Computed values

Formula	Space group	Case	Method	Remark	Result	measured
Cu$_{4}$SbAs	P4mm	substitutional P on the As site, doped at 1 in 4, biaxially strained by +2.25% in the (001) plane	DFT (PBE)	-	a 4.022 Å; length of lattice vector c 5.893 Å; average distance from the dopant site to its 9 nearest neighbors 2.634 Å; change in cell volume per atom -0.623 %	-
SnHfO$_{4}$	Cmmm	-	DFT (PBE)	-	calculated lowest direct bandgap 2.408 eV	-
ZrSiS	P4/nmm	-	PET-OMAD-S (machine-learned potential)	-	atomic volume 16.6 A^3/atom	volume = 16.95 Å³/atom (diffraction)
FeSe (11-20)	P6$_{3}$/mmc	7.4 Å thick film	DFT (PBEsol)	doubtful	electronic density of states near the Fermi level (within about 0.4 eV) 1.261 states/eV per atom	-
β-NaFeO2-type ZnGeN$_{2}$ (100)	-	8.3 Å thick film	revPBE	-	ionization potential 5.43 eV	-
4H diamond (C)	-	-	DFT (PBEsol)	-	atomic volume 5.6 A^3/atom	C (Fd-3m): volume = 5.67 Å³/atom (303 K, diffraction)
TiHfO$_{4}$ (001)	P2/c	7.6 Å thick film	DFT (PBEsol)	-	ionization potential 6.05 eV	-
Nb$_{2}$CSn MAX phase	-	substitutional P on the C site, 1-in-8 replacement	r2SCAN meta-GGA	-	ΔE$_{sub}$ 0.65 eV	-
kotulskite (PdTe)	-	(11-20)-oriented surface, 10.5 Å thick film	DFT-LDA	-	electron work function 5.05 eV	-
Pd$_{2}$Ca$_{2}$Ge	Fdd2	-	PET-OMat-S (machine-learned potential)	-	atomic volume 22.0 A^3/atom	-
SnGe$_{2}$STe$_{2}$	Cm	-	r2SCAN meta-GGA	-	atomic volume 27.6 A^3/atom	-
Cu$_{4}$NH	P-42m	neutral N vacancy defect, in-plane strain: +1.2% biaxial, plane: (001), cell size: 24 atoms, μ$_{i}$ = μ$_{i}$(pure element)	SevenNet-l3i5 (machine-learned potential)	-	energy of formation -1.98 eV	-
Al$_{4}$Sr	-	(100)-oriented slab, ~9 Å thick, outermost Sr replaced by Ba	DFT (PBEsol)	doubtful	electronic density of states near the Fermi level (within about 0.2 eV) 0.449 states/eV per atom	-
SnIn$_{3}$Au$_{2}$	R3m	-	DFT (PBEsol)	-	a 4.625 Å; length of lattice vector c 22.78 Å	-
Ga$_{3}$AlN$_{4}$ (010)	Cm	4.7 Å thick film	DFT-LDA	doubtful: it includes the strain energy of another functional's geometry	specific surface energy 2.37 J/m^2	-
Pb$_{2}$TeS (110)	P4/mmm	12.6 Å thick film	vdW-DF-cx	doubtful: it includes the strain energy of another functional's geometry	specific surface energy 0.25 J/m^2	-
Pt2Mo-type Ni$_{2}$V (001)	-	11.1 Å thick film	DFT-LDA	-	mean distance to the closest neighbouring atom 2.446 Å; distance between the top and bottom atomic planes of the slab 9.784 Å; minimum atomic pair distance r$_{min}$ 2.440 Å	-
Ni$_{4}$Co$_{2}$PtIrSi$_{8}$	Cm	-	PW91	-	formation energy -0.53 eV/atom	-
Co6Pd	C2/m	-	LDA (VWN)	-	magnetic moment 1.47 μ_B/atom	-
ZnO	-	(10-10) film, about 14 Å thick	DFT (PBE)	-	calculated E$_{gap}$ 0.85 eV	-
VSn2SSe5	Cm	-	r²SCAN+rVV10	-	formation energy -0.54 eV/atom	-
tetragonal SiS2	I-42d	(110) surface, 17.1 Å film	DFT (PBEsol)	-	calculated lowest direct bandgap 2.398 eV	-
Be$_{2}$Ge$_{2}$AsP$_{3}$	Pm	-	AM05	doubtful: it includes the strain energy of another functional's geometry	formation energy -0.13 eV/atom	-
MoHfC	P3m1	substitutional Zr on the Hf site, 1-in-9 replacement	RPBE	doubtful: it includes the strain energy of another functional's geometry	ΔE$_{sub}$ 0.12 eV	-